DFT results

Calculations on a free-standing 2D crystal of ScGe2SbS5 (isotropic in-plane strain of -1%) with TPSS (remark: doubtful) yield an ionization energy of 6.42 eV. Calculations on ordered Na0.5Li2.5Bi [P3m1, no. 156] with DFT-LDA yield a hole mass (harmonic mean over directions) of 0.195 m_e, a shear modulus (Hill average) of 20.51 GPa, a Young's modulus (Hill average) of 48.71 GPa, an elastic constant C11 of 63.62 GPa and an elastic constant C12 of 13.36 GPa. With DFT (PBE), we obtain for OsFe3B4 [Pm, no. 6] (-1% equibiaxial strain in (001)) a longest distance from Os to its first shell of neighbours of 2.302 Å and a strain normal to the (001) plane of 1.178 %. Calculations on Na2CaCrF7 [Ima2, no. 46] with PBE+U yield a net moment of 0.27 μB/atom. Calculations on BiCrS2Br2 [Pmm2, no. 25] (ε_[010] = +1.2%, uniaxial) with rev-vdW-DF2 yield a lattice constant a of 3.747 Å, a lattice constant b of 5.235 Å, a lattice constant c of 8.171 Å, a density of 5.024 g/cm³, a mean distance to the nearest neighbour of 2.602 Å and a shortest distance from Br to its first shell of neighbours of 2.535 Å. Calculations on antiperovskite Sr3PbO [Pm-3m, no. 221] with DFT (PBEsol) yield a volume of 26.9 Å³/atom. Measurements on it find a volume of 27.32 Å³/atom (diffraction). With DFT (PBEsol), we obtain for Nb2CAs MAX phase [P63/mmc] a volume of 14.0 Å³/atom. Calculations on ordered Ga0.5Al0.5N [P3m1, no. 156] (+1.5% equibiaxial strain in (11-20)) with PET-OMat-S (machine-learned potential) yield an energy relative to the unstrained cell of 5.977 meV/atom and a mean in-plane stress, positive in tension of 5.664 GPa. With DFT (PBEsol), we obtain for Bi2PbSnO6 [Pmm2, no. 25] a mean electron mass of 0.57 m_e. Calculations on CsCl-type cesium auride (ε_[001] = -1.2%, uniaxial) with SevenNet-l3i5+D3(BJ) (machine-learned potential) (remark: without LO-TO splitting) yield a top optical phonon of 60 cm-1. Calculations on Y2In3BN6 [Cm, no. 8] with r2SCAN meta-GGA yield a mean distance from the B site to its 6 nearest neighbours of 2.330 Å. With GW (G₀W₀@PBE), we obtain for ordered ScIn0.5Ga0.5O3 [R3, no. 146] a theoretical smallest direct gap of 4.478 eV. Calculations on InGaAlSb3 [P3m1] with WC yield a theoretical band gap of 0.00 eV. With r2SCAN meta-GGA, we obtain for zinc-blende gallium bismuthide [F-43m, no. 216] a density of states within about 0.2 eV of the Fermi level of 0.064 states/eV per atom. With r2SCAN meta-GGA, we obtain for wurtzite GaAs [P63mc] a shear modulus (Hill average) of 46.48 GPa, a Young's modulus (Hill average) of 115.3 GPa, an elastic constant C11 of 142.3 GPa, an elastic constant C12 of 47.49 GPa and an elastic constant C13 of 30.53 GPa. In experiments on GaAs (F-43m), the shear modulus is 46.6 GPa and the Young's modulus is 118 GPa. Calculations on rock-salt tin selenide [Fm-3m, no. 225] with DFT (PBE) yield a shear modulus (Hill average) of 31.08 GPa, a Young's modulus (Hill average) of 76.97 GPa, an elastic constant C11 of 124.6 GPa, an elastic constant C12 of 11.25 GPa, an elastic constant C44 of 20.29 GPa and a Poisson's ratio (Hill average) of 0.238. Experiment gives SnSe (Pnma) a Young's modulus of 26.4 GPa (ultrasonic pulse echo) and a Poisson's ratio of 0.37 (ultrasonic pulse echo). Experiment gives SnSe (α, Pnma) a shear modulus of 16 GPa. With DFT (PBE), we obtain for Pt3Cd3Ga2 [Pmm2, no. 25] a density of states within about 0.2 eV of the Fermi level of 0.324 states/eV per atom. Calculations on MgSiO3 [Cm] with DFT (PBE) yield a volume of 10.7 Å³/atom. In the lab, MgSiO3 (Pbca) shows a volume of 10.42 Å³/atom (diffraction). With SevenNet-0 (machine-learned potential), we obtain for Ba2ZrNbO6 [P4/mmm, no. 123] a shear modulus (Hill average) of 74.81 GPa, a Young's modulus (Hill average) of 192.6 GPa, an elastic constant C11 of 271.8 GPa, an elastic constant C12 of 88.28 GPa, an elastic constant C13 of 90.32 GPa and an elastic constant C33 of 276.8 GPa. Calculations on boron subphosphide [R-3m, no. 166] (under 6 GPa pressure) with r2SCAN meta-GGA yield a theoretical smallest direct gap of 2.755 eV. With DFT (PBE), we obtain for Ta3Mo2CrN6 [C2/m, no. 12] (-1.5% equibiaxial strain in (001)) a longest distance from N to its first shell of neighbours of 2.260 Å and a strain normal to the (001) plane of 0.752 %. With DFT (PBE), we obtain for ZrGeSiN4 [Pm, no. 6] a density of 4.373 g/cm³, a mean distance to the nearest neighbour of 1.824 Å, a lattice constant a of 8.127 Å, a lattice constant b of 3.149 Å, a lattice constant c of 8.214 Å and a β of the conventional cell of 116.4 °. With DFT (PBEsol), we obtain for gallium oxide [R-3, no. 148] (ε_[0001] = -1.2%, uniaxial) a lattice constant a of 5.045 Å, a lattice constant c of 13.74 Å, a density of 6.168 g/cm³, a mean distance to the nearest neighbour of 1.915 Å, a shortest distance from O to its first shell of neighbours of 1.896 Å and a longest distance from O to its first shell of neighbours of 2.163 Å. Experiment gives unstrained Ga2O3 (α, R-3c) a density of 6.44 g/cm³ (X-ray density). Calculations on selenium monosulfide [P2, no. 3] (under 4.5 GPa pressure) with PBE+D3(BJ) yield a volume of 20.1 Å³/atom.